Within TASK, CoCO3 (R-3c) (remark: not the ground state) is found to have a largest local magnetic moment (spin contribution) of 2.707 μ_B.
trigermanium tetranitride (I-43d) was studied in PBE+D3(BJ), where its calculated Eg equals 1.91 eV.
bcc indium metal was studied in PBE, where its average DOS within approximately ±0.4 eV of the Fermi level equals 0.479 states/eV per atom, its direction-averaged Drude plasma frequency equals 9.829 eV and its orientationally averaged ρλ figure of merit equals 7.583 10⁻¹⁶ Ω m². When In (I4/mmm) is measured, the plasma energy is 10.9 eV (unrestricted Drude plus two-Lorentz fit).
Bi substituting for Te (site 3 of 3) in HfSeTe (P3m1) (8.33% Bi) was studied in PBE+D3(BJ), where its average DOS within approximately ±0.4 eV of the Fermi level equals 0.271 states/eV per atom.
The (110) surface of AgSe (F-43m) (8.3 Å film) was studied in PBE (remark: doubtful: it includes the strain energy of another functional's geometry), where its surface energy equals 0.25 J m-2.
Within LDA, Rb2TeBrCl5 (I4mm) is found to have an average high-frequency dielectric constant of 3.998 and a n∞ (orientational average) of 1.999.
SnSiO4 (P2) was studied in PBE, where its lattice parameter along the a axis equals 5.853 Å, its b equals 5.143 Å and its unit cell dimension c equals 9.484 Å.
Within PBEsol, AuCuSn2 (P-3m1) is found to have an E_form of -0.16 eV/atom.